When the (101) surface of Ti4Fe5Ga [P4/mmm] (11.4 Å film) is calculated with r2SCAN+rVV10 (remark: doubtful: the run may have ended in a false, metastable or unconverged electronic or spin state), the magnetization M is 0.38 μB/atom.

We ran HSE on the (100) facet of FeRhPd [P4/nmm] (slab thickness = 6.7 Å) and found that its magnetization M is 1.57 μB/atom.

We ran r²SCAN on the (10-10) facet of Co2AuCuSn4 [P-3m1] (slab thickness = 3.5 Å) (remark: doubtful) and found that its magnetization M is 0.47 μB/atom.

When In3TiSn2O6 [C2/m] is calculated with r²SCAN, the magnetization M is 0.09 μB/atom.

We ran HISS on VOF [P4_12_12] and found that its magnetization M is 0.67 μB/atom.

When Li2RuBr6 [P-31m] is calculated with DFT-LDA, the magnetization M is 0.21 μB/atom.

We ran HISS on the (11-20) facet of MgSnCoF6 [P312] (slab thickness = 5.3 Å) and found that its magnetization M is 0.33 μB/atom.

We ran r²SCAN on Hf5VNb2Co4 [I4/mmm] and found that its magnetization M is 0.47 μB/atom.

We ran PBEsol+SOC on KEuPdO3 [C2/m] and found that its magnetization M is 0.99 μB/atom.

We ran r²SCAN on a (10-10) film of LiTl2TiCl6 (≈12-Å-thick layer with the outermost Cl substituted by I, indices in the ordered crystal's lattice basis) and found that its magnetization M is 0.10 μB/atom.

When the (100) surface of IrCo7Ni2 [C2/m] (6.2 Å film) is calculated with PBEsol+SOC, the magnetization M is 1.38 μB/atom.

We ran vdW-DF2 on the (311) surface of gamma′-Ni3Al [Pm-3m] (6.4 Å film) and found that its magnetization M is 0.15 μB/atom.

We ran r²SCAN on the (001) facet of RhCo [C2/m] (slab thickness = 12.9 Å) and found that its magnetization M is 1.53 μB/atom.

When the (100) surface of CaMnIrGe2 [I-4m2] (4.0 Å film) is calculated with r2SCAN+rVV10, the magnetization M is 0.85 μB/atom.

When the (110) facet of WMo2Co2 [I4mm] (slab thickness = 4.4 Å) is calculated with r²SCAN, the magnetization M is 0.29 μB/atom.

We ran r²SCAN on the (100) facet of FeCoPt [I4mm] (slab thickness = 6.7 Å) and found that its magnetization M is 1.81 μB/atom.

We ran HSE on the (100) facet of YFePdSi2 [I-4m2] (slab thickness = 11.8 Å) and found that its magnetization M is 0.54 μB/atom.

When Ni5Hg [Cmmm] is calculated with HSE (remark: doubtful: the cell isn't fully relaxed), the magnetization M is 0.77 μB/atom.

We ran GGA-PBEsol on a (10-10) film of CoNiGe (≈11-Å-thick layer with the outermost Co substituted by Ru, indices in the ordered crystal's lattice basis) and found that its magnetization M is 0.11 μB/atom.

We ran r²SCAN on the (11-20) facet of V2GaC [R3m] (slab thickness = 5.8 Å) and found that its magnetization M is 0.25 μB/atom.

In experiments on USbSe (P4/nmm), the saturation moment per atom is 0.56 μB (5 K, spontaneous moment from easy-axis magnetisation). When USbSe [P4/nmm] is calculated with GGA-PBEsol, the magnetization M is 0.86 μB/atom.

When Mg3MnO4 [I4/mmm] is calculated with BEEF-vdW (remark: not the ground state), the magnetization M is 0.62 μB/atom.

When FeCo4Ni8 [C2/m] is calculated with HSE, the magnetization M is 1.30 μB/atom.

We ran r²SCAN on the (110) facet of ScHfRuCo [P4mm] (slab thickness = 6.7 Å) and found that its magnetization M is 0.21 μB/atom.